First-principles data

| Formula | Space group | Case | Functional | Theoretical minimum direct energy gap [eV] | measured |
|---|---|---|---|---|---|
| K<sub>2</sub>PtH<sub>4</sub> | #139 | (100)-oriented surface, film thickness 14.2 Å | DFT-PBEsol | 2.533 | - |
| Cd<sub>3</sub>Se<sub>2</sub>Te | #36 | - | HSE06@PBE | 0.940 | - |
| GaAlO<sub>3</sub> | #160 | 2D sheet, layer number N = 1 | HSE06+D3(BJ) | 3.755 | GaAlO3 (alloy, R-3c): band gap = 6.45 eV (film, XPS energy-loss onset) |
| NaLiS<sub>2</sub> | #12 | (010)-oriented surface, film thickness 9.2 Å | HSE06@PBE | 2.692 | - |
| AlAs | - | thin (10-10)-oriented layer, around 14 Å in thickness | DFT-PBEsol | 1.563 | - |
| Ga<sub>3</sub>AsN<sub>2</sub> | #36 | (110)-oriented surface, film thickness 10.3 Å | r2SCAN+rVV10 | 1.715 | - |
| MgCdSe2 | R3m | - | DFT-PBEsol | 1.208 | - |
| GeSiO<sub>4</sub> | #113 | - | PBE0@PBE | 6.044 | - |
| KCaCO<sub>3</sub>F | #187 | (11-20)-oriented surface, film thickness 12.7 Å | DFT-HSE06 | 5.625 | - |
| GeSi5 | I-4m2 | (100) surface, 3.9 Å film, hydrogen-capped | HSE06@PBE | 2.887 | - |
| SnGeO<sub>4</sub> | #65 | - | PBE0@PBE | 3.156 | - |
| PbSb2O6-type SrSb2O6 | P-31m | (10-11) surface, 10.5 Å film | HSE06@PBE | 3.946 | - |